Computed values

- Hf₅Ag₃B (P6₃/mcm): r²SCAN+rVV10 ρ 12.40 g/cm³, energy relative to the most stable decomposition products 162 meV per atom, cohesion energy 5.59 eV atom⁻¹, density of states at the Fermi level 1.03 per eV per atom
- Li₂CoBr₂Cl₂ (Cmmm), bands: r2scan: constrained RPA (on r²SCAN's bands without spin) partially screened Coulomb interaction U of the frontier d bands (cRPA) 4.8 eV, J_H (cRPA, frontier d bands) 0.54 eV, correlation strength U/W of the frontier d bands from constrained RPA 2.15, energy needed to transfer an electron from one ion to another, normalized by its orbitals' broadening from hopping 7.01
- Li₃CrMnP₂ (Pccm): r²SCAN E_f -0.65 eV atom⁻¹
- NaFe(TeO₃)₂ (P2₁/c): r²SCAN E_f -1.37 eV atom⁻¹
- lutetium oxide bromide (Pmmn): rev-vdW-DF2 average volume per atom 22.8 A^3/atom [measured: LuOBr (P4/nmm): volume 19.73 Å³/atom (293 K, diffraction)]
- LiBi₂OsO₆ (R3): r²SCAN average volume per atom 12.7 A^3/atom
- Ca₃SbP (Pm3̄m): HSE theoretical smallest direct gap 1.22 eV
- strontium tantalum oxynitride (P2₁2₁2₁): r²SCANh average volume per atom 13.1 A^3/atom
- SnBrF (Pnma): vdW-DF-cx magnetization M 0.00 μ_B/atom
- CeAuSn (F4̄3m): r²SCAN ρ 9.22 g/cm³, energy relative to the most stable decomposition products 8 meV per atom, cohesion energy 4.44 eV atom⁻¹
- BaSb₂N₄ (P2₁): HSE theoretical smallest direct gap 2.78 eV
- Hg₃BeTe₂Cl₄ (P6₃mc): r²SCAN+rVV10 ρ 5.56 g/cm³, energy relative to the most stable decomposition products 19 meV per atom, cohesion energy 2.51 eV atom⁻¹
- RbSrHgBi (F4̄3m): HSE theoretical energy band gap 1.18 eV
- potassium scandium double tungstate (C2/c): HSE theoretical energy band gap 4.65 eV
- Cs₂SrPbSn₃ (P2₁/m), temperature: 300, doping: 20: scattering in proportion to the density of states in r²SCAN with spin-orbit coupling Seebeck coefficient α with DOS-proportional scattering at an n-type carrier density of 10²⁰ cm⁻³ and 300 K -124 uV/K, Seebeck coefficient at 300 K and a hole concentration of 10²⁰ cm⁻³ (scattering rate proportional to the DOS) 144 uV/K
- NiPdTe (P4/nmm): r²SCAN E_f -0.17 eV atom⁻¹
- KMgAlF₆ (Imma): HSE theoretical energy band gap 8.72 eV
- NaMnO2 (C2/c): r²SCAN largest atomic magnetic moment 3.23 μ_B, saturation magnetisation μ_0M_s 0.00 T, min(E_non-FM) − E_FM -40 meV per magnetic atom [measured: NaMnO2 (C2/m): ordered moment 2.92 μB (for Mn, neutron powder diffraction)]
- WMn₈Ni (P4/m): r²SCAN average volume per atom 14.2 A^3/atom
- Ag₆V₂F₉ (P3): r²SCAN+rVV10 ρ 6.59 g/cm³, energy relative to the most stable decomposition products 31 meV per atom, cohesion energy 4.15 eV atom⁻¹, density of states at the Fermi level 0.25 per eV per atom
- LiFeS₂ (Pna2₁): GGA-PBE E_f -0.76 eV atom⁻¹
- lithium cesium molybdate (F4̄3m): GGA-PBE E_f -2.20 eV atom⁻¹
- LaRuSi3 (I4mm): r²SCAN average volume per atom 18.1 A^3/atom
- NaLiAgSb (F-43m): r²SCAN r2SCAN high-frequency relative permittivity 14.50